r2SCAN predicts that La2CoGa (R3m) (remark: doubtful: the average over energy may be far from the value at the Fermi level itself, and can even change the other way) has a density of states within about 0.2 eV of the Fermi level of 0.755 states/eV per atom.
rVV10 predicts that 1T-tantalum disulfide (biaxial ε_∥ = +2.4%, (0001) plane) has a density of states within about 0.2 eV of the Fermi level of 0.636 states/eV per atom, a mean Fermi velocity of 4.454 10⁵ m/s, an energy relative to the unstrained cell of 12.67 meV/atom and a mean in-plane stress, positive in tension of 3.970 GPa.
HSE06 predicts that NiAs-type AuSn (biaxial ε_∥ = -2.4%, (0001) plane) has a density of states within about 0.2 eV of the Fermi level of 0.335 states/eV per atom, a mean Fermi velocity of 11.12 10⁵ m/s and a mean in-plane stress, positive in tension of -4.076 GPa.
HSE06 predicts that TiTa2Al4 (I4/mmm) (remark: doubtful: the average over energy may be far from the value at the Fermi level itself, and can even change the other way) has a density of states within about 0.2 eV of the Fermi level of 0.221 states/eV per atom.
HSE06 predicts that LaY4Au (P4/mmm) (remark: doubtful: it relaxed to a cell whose proportions differ from the given one's by over 8%) has a density of states within about 0.2 eV of the Fermi level of 1.175 states/eV per atom, a shear modulus (Hill average) of 22.16 GPa, a Young's modulus (Hill average) of 56.71 GPa, an elastic constant C11 of 77.21 GPa, an elastic constant C12 of 28.19 GPa and an elastic constant C13 of 29.26 GPa.
r2SCAN+SOC predicts that SnMoS3Te (P3m1) (remark: doubtful) has a density of states within about 0.2 eV of the Fermi level of 0.323 states/eV per atom.
HSE06 predicts that Au4ZnGe2 (P4/mmm) has a density of states within about 0.2 eV of the Fermi level of 0.236 states/eV per atom.
r2SCAN predicts that Co2FeAl (Fm-3m) has a density of states within about 0.2 eV of the Fermi level of 0.283 states/eV per atom, a mean Fermi velocity of 5.991 10⁵ m/s, a spin polarisation near the Fermi level of 32.32 % and a largest spin moment on one atom of 2.945 μB. In experiments on CoFe0.5Al0.5 (Pm-3m), the ordered moment is 2.68 μB (film, 10 nm, for Fe, 300 K, XMCD sum rules).
HISS gives Zr4GeC2P (P-6m2) a density of states within about 0.2 eV of the Fermi level of 0.261 states/eV per atom.
r2SCAN predicts that HfFe5 (F-43m) (+1.2% uniaxial strain along [110]) has a density of states within about 0.2 eV of the Fermi level of 0.366 states/eV per atom, a spin polarisation near the Fermi level of -25.45 %, a largest spin moment on one atom of 3.050 μB, an energy relative to the unstrained cell of 1.443 meV/atom and a uniaxial stress, positive in tension of 2.833 GPa.
WC predicts that AuCd5 (P-62m) has a density of states within about 0.2 eV of the Fermi level of 0.210 states/eV per atom.
MS1 gives Pt2CoIn (P4/mmm) (on the lattice of Pt2AuIn) a density of states within about 0.2 eV of the Fermi level of 0.446 states/eV per atom, a mean Fermi velocity of 4.049 10⁵ m/s, a spin polarisation near the Fermi level of -42.23 % and a largest spin moment on one atom of 1.949 μB.
LDA predicts that Ti3WNi2 (P4/mmm) has a density of states within about 0.2 eV of the Fermi level of 1.216 states/eV per atom.
LDA gives Ca2YS3 (P-3m1) (+1.5% uniaxial strain along [0001]) a density of states within about 0.2 eV of the Fermi level of 0.204 states/eV per atom, an energy relative to the unstrained cell of 1.483 meV/atom and a uniaxial stress, positive in tension of 1.528 GPa.
BLYP gives TiPtCuAl (F-43m) (in the TiNiCuAl lattice) a density of states within about 0.2 eV of the Fermi level of 0.400 states/eV per atom and a mean Fermi velocity of 2.677 10⁵ m/s.
rMS-RPBEl predicts that Mg2CuGa3 (Pmm2) has a density of states within about 0.2 eV of the Fermi level of 0.330 states/eV per atom.
LDA predicts that Y2S (P4/nmm) has a density of states within about 0.2 eV of the Fermi level of 0.881 states/eV per atom.
LDA predicts that HfNbC2 (R-3m) (+1% biaxial strain in the (11-20) plane) (remark: doubtful: the average over energy may be far from the value at the Fermi level itself, and can even change the other way) has a density of states within about 0.2 eV of the Fermi level of 0.316 states/eV per atom.
WC gives Lu2AsBi (R-3m) (biaxial ε_∥ = +1.2%, (0001) plane) a density of states within about 0.2 eV of the Fermi level of 0.170 states/eV per atom and a mean Fermi velocity of 6.895 10⁵ m/s.
HSE06 gives CuSnGe2O6 (R3) a density of states within about 0.2 eV of the Fermi level of 0.192 states/eV per atom.
PBEsol predicts that MnCo5Sb (P4/mmm) (remark: doubtful: the cells may be in different spin or electronic states, so their differences needn't come from the stated change) has a density of states within about 0.2 eV of the Fermi level of 1.230 states/eV per atom, a spin polarisation near the Fermi level of 27.43 % and a largest spin moment on one atom of 1.374 μB.
r2SCAN+SOC predicts that Pt2AgB (R3m) has a density of states within about 0.2 eV of the Fermi level of 0.234 states/eV per atom and a mean Fermi velocity of 6.868 10⁵ m/s.
N12 gives AuAg3In2 (Amm2) a density of states within about 0.2 eV of the Fermi level of 0.296 states/eV per atom.
r2SCAN gives In2AlNAs2 (P3m1) a density of states within about 0.2 eV of the Fermi level of 0.083 states/eV per atom.